Calculated properties

compound  symmetry  case  theory  remark  result  measured
AlGaIn4Sb6  Pm  -  MACE-MPA-0 (machine-learned potential)  -  volume 33.9 Å³/atom  -
Ca3Cu2O6Zn  P2/m  nitrogen dopant on an oxygen site (NO) (site 3 of 4), 4.17% N substitution  DFT-PBE  -  density of states within about 0.4 eV of the Fermi level 0.212 states/eV per atom  -
C4Hf2MoTi  C2/m  (010) slab, 7.9 Å slab  DFT-PBEsol  -  mean distance to the nearest neighbour 2.096 Å; distance between the film's outermost nuclei 6.337 Å; shortest distance between two atoms 1.997 Å  -
InLuO3  R-3  (0001) slab, 9.8 Å slab  r2SCAN+D3(BJ)  doubtful: it includes the strain energy of another functional's geometry  surface energy 1.96 J/m2  -
Cu2GeSe3  Cc  (010) slab, 11.8 Å slab  DFT-r2SCAN  -  ionization energy 5.04 eV  -
2H-GaP  -  (11-20) slab, 9.7 Å slab  HSE06@PBE  -  calculated smallest direct gap 2.553 eV  GaP (P63mc): band gap = 2.19 eV (nanostructure, film, 10 K, photoluminescence excitation)
GeNiPdSi  P21/m  (001) slab, 12.0 Å slab  PET-OMat-S (machine-learned potential)  -  surface energy 1.07 J/m2  -
orthorhombic GaLiS2  -  (100) slab, 6.5 Å slab  DFT-PBEsol  -  mean distance to the nearest neighbour 2.246 Å; distance between the film's outermost nuclei 4.537 Å; shortest distance between two atoms 2.198 Å  -
AlAs3Ga2  P3m1  (11-20) slab, 6.0 Å slab  PBE+D3  -  ionization energy 5.13 eV  -
B2CNi2Y  I4/mmm  -  DFT (LDA)  -  volume 10.2 Å³/atom  -
ferroelectric LiO3Ta  -  (11-20) slab, 10.4 Å slab  DFT-r2SCAN  -  ionization energy 7.13 eV  -
AlAsGaP  R3m  neutral arsenic antisite on the aluminum site (AsAl), 28-atom simulation cell, with respect to the elemental phases  DFT-r2SCAN  -  formation energy 3.03 eV  -
Sr2SnS4  Ama2  neutral S-on-Sn antisite, 28-atom cell  HSE06@PBE  -  calculated widest gap near the Fermi level 2.164 eV; calculated gap between filled and empty levels 2.164 eV  -
trirutile F6Li2Ti  -  neutral fluorine vacancy (VF) (site 2 of 2), supercell size: 36 atoms  DFT-r2SCAN  -  net spin moment of the cell 1 μB; largest spin moment on one atom 0.342 μB  -
Al2As6Ga3Sc  P31m  titanium dopant on an aluminum site (TiAl), sublattice concentration 1/6  PBE+D3(BJ)-ATM  doubtful  substitution energy 0.87 eV  -
KHg2  Imma  (110) surface, 11.2 Å film  revPBE  -  surface energy 0.53 J/m2  -
Ga6NP2As3  Cm  -  DFT-r2SCAN  -  mean distance from Ga to its nearest neighbour 2.194 Å  -
GeSi2N4  Pm  -  DFT (LDA)  doubtful: it includes the strain energy of another functional's geometry  formation energy -1.02 eV/atom  -
Al3As3GaIn2P3  Cm  -  DFT-r2SCAN  -  volume 23.3 Å³/atom  -
B7N8Sc  Cm  neutral nitrogen vacancy (VN) (site 7 of 8), 48-atom simulation cell, with respect to the elemental phases  DFT-r2SCAN  doubtful: it includes the strain energy of another functional's geometry  formation energy 8.44 eV  -
NiPd  C2/m  (001) slab, 13.0 Å slab  DFT-PBEsol  -  density of states within about 0.2 eV of the Fermi level 1.552 states/eV per atom; spin polarisation near the Fermi level -76.04 %; largest spin moment on one atom 0.866 μB  -
Sc2SeTe2  P-6m2  -  DFT-PBE  -  lowest optical phonon at the zone centre (negative if imaginary) 37.01 cm⁻¹  -
hexagonal Cl3La  -  (0001) slab, 4.3 Å slab  DFT-PBEsol  -  ionization energy 8.27 eV  -
Cu  -  slab cut parallel to the (111) plane, around 8 angstroms thick, outermost copper swapped out for cobalt  DFT-PBEsol  -  density of states within about 0.2 eV of the Fermi level 1.085 states/eV per atom; spin polarisation near the Fermi level -67.70 %; largest spin moment on one atom 1.690 μB  -
Pd4S  P-421c  (100) slab, 7.7 Å slab  DFT-r2SCAN  -  density of states within about 0.2 eV of the Fermi level 0.631 states/eV per atom  -
Al4As2PSb  Cm  -  DFT-PBEsol  -  density 3.602 g/cm³; mean distance to the nearest neighbour 2.437 Å; lattice constant a 13.46 Å; lattice constant b 4.062 Å; lattice constant c 7.030 Å; β of the conventional cell 100.0 °  -
PbSi4C4Sn  R3m  sheet, 1 layer  PET-OMat-S (machine-learned potential)  doubtful: it includes the strain energy of another functional's geometry  formation energy -0.05 eV/atom  -
CoRuSi2  P4/mmm  germanium dopant on a silicon site (GeSi), sublattice concentration 1/16  DFT-PBEsol  -  density of states within about 0.4 eV of the Fermi level 0.476 states/eV per atom  -
GeRu2Si  P4/mmm  (110) slab, 6.3 Å slab  WC  -  calculated band gap 0.00 eV  bulk RuSi0.5Ge0.5 (alloy, P213): band gap = 0.2 eV (electrical transport)
Ti8C5  R-3m  O substituting for C (site 2 of 3), 1 in 20  MACE-MPA-0 (machine-learned potential)  -  substitution energy -3.93 eV  -
O4TaV  Cmmm  (100) slab, 13.2 Å slab  DFT (LDA)  -  density of states within about 0.2 eV of the Fermi level 0.433 states/eV per atom; spin polarisation near the Fermi level 66.39 %; largest spin moment on one atom 1.870 μB  -
HfS8Se4Sn4Zr  Cm  -  PBE+D3(BJ)  doubtful  mean electron effective mass 0.51 m_e  -